{"compound": "δ2-MoN", "system": "uniaxial [0001] strain of -3%", "method": "LAK", "N(E) within ~0.2 eV of E_F [states/eV per atom]": 0.444, "mean carrier speed at the Fermi energy [10⁵ m/s]": 7.141}
{"compound": "B2 TmCd", "method": "DFT (LDA)", "length of lattice vector a [Å]": 3.634, "ρ [g/cm³]": 9.738, "average nearest-neighbor distance ⟨d_NN⟩ [Å]": 3.147, "measured": "a = 3.66 Å"}
{"compound": "WReSSe3", "system": "two-dimensional (2D) nanosheet, strained -1.5% along both in-plane axes", "method": "DFT (r2SCAN)", "N(E) within ~0.2 eV of E_F [states/eV per atom]": 0.362}
{"compound": "Ga2Al2P3As", "space_group": "Cm", "system": "uniaxial [001] strain of +0.5%", "method": "DFT-PBE", "hole conductivity effective mass (directional harmonic mean) [mₑ]": 0.292, "strain-induced change in total energy [meV/atom]": 0.184, "uniaxial stress σ (positive in tension) [GPa]": 0.607}
{"compound": "Li2DyIn", "space_group": "Fm-3m", "method": "r2SCAN+rVV10", "net magnetic moment μ [μ_B/atom]": 1.2}
{"compound": "GaAlAsBi", "space_group": "I212121", "method": "DFT-PBEsol", "ΔH_f [eV per atom]": -0.1}
{"compound": "SiC4", "space_group": "R3m", "system": "+2% (0001) biaxial strain", "method": "DFT-PBE", "relative change in the (0001) interplanar spacing [%]": -0.349}
{"compound": "MoSeTe", "space_group": "P-6m2", "method": "GW (G0W0@PBEsol)", "calculated band gap [eV]": 0.9}
{"compound": "YScGaN3", "space_group": "Cmmm", "method": "hybrid DFT (HSE06)", "calculated band gap [eV]": 1.6}
{"compound": "MgGeSi2As4", "space_group": "I-4", "method": "PET-OMat-S (machine-learned potential)", "lowest q = 0 optical phonon frequency ν_opt (minus sign if imaginary) [cm-1]": 61.24}
{"compound": "NbTe2", "system": "two-dimensional (2D) nanosheet", "method": "DFT-PBEsol", "N(E) within ~0.2 eV of E_F [states/eV per atom]": 1.133}
{"compound": "CoPd3Si4", "space_group": "Pm", "method": "MACE-MPA-0 (machine-learned potential)", "Voigt–Reuss–Hill shear modulus [GPa]": 64.90, "polycrystalline Young's modulus (Hill) [GPa]": 171.0, "polycrystalline Poisson's ratio ν (Hill average)": 0.317, "isotropic aggregate V_P [km/s]": 5.765, "shear sound speed (polycrystalline) [km/s]": 2.982, "Debye temperature Θ_D from the average sound velocity [K]": 412.9}
{"compound": "LiBaBi", "space_group": "P-6m2", "method": "DFT-PBE", "remark": "without LO-TO splitting", "highest-frequency Γ mode without LO–TO splitting [cm-1]": 348}
{"compound": "ordered InSe0.875S0.125", "space_group": "P3m1", "system": "+2.25% [11-20]/[0001] shear strain", "method": "MACE-MPA-0+D3(BJ) (machine-learned potential)", "strain-induced change in total energy [meV/atom]": 0.443, "shearing stress [GPa]": 0.211}
{"compound": "GaAlO3", "space_group": "R32", "system": "+1% biaxial strain in the (0001) plane", "method": "HSE06@PBE", "calculated band gap [eV]": 5.6, "measured": "GaAlO3 (alloy, R-3c): band gap = 6.45 eV (film, XPS energy-loss onset)"}
{"compound": "rock-salt LiBr", "system": "+3.6% [001]/[110] shear strain", "method": "DFT-PBE", "average nearest-neighbor distance ⟨d_NN⟩ [Å]": 2.756, "shortest center-to-vertex distance in the Br coordination polyhedron [Å]": 2.756, "d_max from Br to its first coordination shell [Å]": 2.756}
{"compound": "TaWCo6", "space_group": "P-6m2", "method": "MACE-MPA-0 (machine-learned potential)", "K_0 [GPa]": 244}
{"compound": "ordered GeTe0.5Se0.5", "space_group": "R3m", "system": "-2% (0001) biaxial strain", "method": "DFT-PBEsol", "length of lattice vector a [Å]": 3.965, "length of lattice vector c [Å]": 41.44, "ρ [g/cm³]": 6.213, "average nearest-neighbor distance ⟨d_NN⟩ [Å]": 2.720, "shortest center-to-vertex distance in the Ge coordination polyhedron [Å]": 2.653, "d_max from Ge to its first coordination shell [Å]": 3.096}
{"compound": "SnSi3O8", "space_group": "Cmmm", "method": "DFT (r2SCAN)", "calculated band gap [eV]": 4.3}
{"compound": "MnGa4", "space_group": "Im-3m", "system": "+1.2% (001) biaxial strain", "method": "DFT-PBEsol", "remark": "doubtful", "N(E) within ~0.4 eV of E_F [states/eV per atom]": 0.372, "strain-induced change in total energy [meV/atom]": 2.977}
{"compound": "WC-type TaC", "space_group": "P-6m2", "method": "SevenNet-0 (machine-learned potential)", "K_0 [GPa]": 278, "measured": "TaC (Fm-3m): bulk modulus = 330 GPa"}
{"compound": "ordered InP0.2As0.8", "space_group": "I-4", "method": "PBE+D3(BJ)", "remark": "without LO-TO splitting", "highest-frequency Γ mode without LO–TO splitting [cm-1]": 304}
{"compound": "Cu2InAlO4", "space_group": "C2/m", "system": "+1% (001) biaxial strain", "method": "DFT-PBEsol", "remark": "doubtful", "hole conductivity effective mass (directional harmonic mean) [mₑ]": 3.043}
{"compound": "InAl2N3", "space_group": "P3m1", "system": "uniaxial [11-20] strain of +2%", "method": "DFT (LDA)", "remark": "doubtful: it includes the strain energy of another functional's geometry", "strain-induced change in total energy [meV/atom]": 8.265}